| compound | space group | system | expt. | functional | remark | V/N [Å3/atom] |
|---|---|---|---|---|---|---|
| Cu₅U | F4̄3m | - | - | PET-MAD-S 1.6 (machine-learned potential) | - | 14.1 |
| ZrIrCuIn | F-43m | - | - | PET-OMat-S (machine-learned potential) | - | 17.3 |
| RhTeZn | F4̄3m | -2.4% isotropic strain within the (110) plane | - | DFT (r2SCAN) | - | 18.9 |
| Co₂Cu₂Ni | C2/m | uniaxial strain ε = -2% along [010] | - | PET-OMat-S (machine-learned potential) | - | 11.1 |
| Ru₂Si₂U | I4/mmm | - | volume 16.32 Å³/atom (diffraction) | hybrid DFT (HSE06) | not the ground state; doubtful | 16.4 |
| Bi₂KO₆Sc | R3 | ordered R3 structure with 25% unlike-atom pairs | - | SevenNet-l3i5 (machine-learned potential) | - | 14.8 |
| Co₅Cu | Cmmm | - | - | DFT (r2SCAN) | - | 10.9 |
| C₁₀H₅Cl₂NO₂ | P1̄ | - | volume 11.82 Å³/atom (173 K, diffraction) | r²SCAN+D3(BJ) | - | 11.2 |
| MoSe₃SnTe | Pm | - | - | DFT (LDA) | - | 23.6 |
| Ge2Si3C2 | R3m | at 4.5 GPa | - | DFT (r2SCAN) | - | 14.5 |
| rock-salt indium monoantimonide | - | external pressure of 1 GPa | InSb (F-43m) at ambient pressure: volume 33.98 Å³/atom (diffraction) | vdW-DF-C09 | - | 27.7 |
| trisilver arsenate | P4̄3n | - | volume 14.31 Å³/atom (diffraction) | DFT (r2SCAN) | - | 14.5 |
| CsIrS2 | R3m | - | - | r²SCAN+rVV10 | - | 22.2 |
| AlNZr₃ | Cmcm | uniaxial strain ε = +1% along [010] | - | r²SCAN+rVV10 | - | 17.5 |
| O₄WZn₂ | C2/c | - | - | DFT (PBEsol) | - | 13.2 |
| I₆Pb₅Se₂ | C2/m | - | - | rev-vdW-DF2 | - | 37.2 |